[GGA-PBE] InAl₂N₃ (11-20) [#156], 9.8 Å thick: VBM depth below vacuum = 5.21 eV
[r²SCAN] WMoTe4 [P-3m1], Bi substituting for Te (site 3 of 4), 1 in 24 (remark: doubtful: it includes the strain energy of another functional's geometry): ΔE_sub = 1.53 eV
[GGA-PBEsol] CdZn₄Te₅ (11-20) [#160], 6.5 Å thick: VBM depth below vacuum = 5.22 eV
[PBE+D3(BJ)] InGa3O6 [Cm], neutral O vacancy (site 2 of 6), 30-atom cell: calculated largest gap near E_F = 1.741 eV, calculated HOMO-LUMO gap = 1.741 eV [observed: In0.5Ga1.5O3 (alloy, monoclinic beta-Ga2O3 type (dominant), C2/m): band gap = 4.55 eV (film)]
[GGA-PBEsol] Na₄Li₂CdBr₈ [#139] (remark: doubtful): m_h* (harmonic average over directions) = 1.508 m0
[LDA] AlTaO₄ (110) [#12], 3.6 Å thick: E_vac − E_CBM = 3.59 eV
[WC] Ge₃Si₃N₈ [#6]: calculated E_gap = 3.25 eV
[r²SCAN] Nb₃CN₂ [#38], substitutional vanadium on the Nb site (next to 6 N), x_V = 6.67%: a = 2.849 Å, b lattice parameter = 2.977 Å, unit-cell edge length c = 15.45 Å, mean dopant-site bond length (CN = 6) = 2.189 Å, per-atom volume change ΔV/V_0 = -1.252 %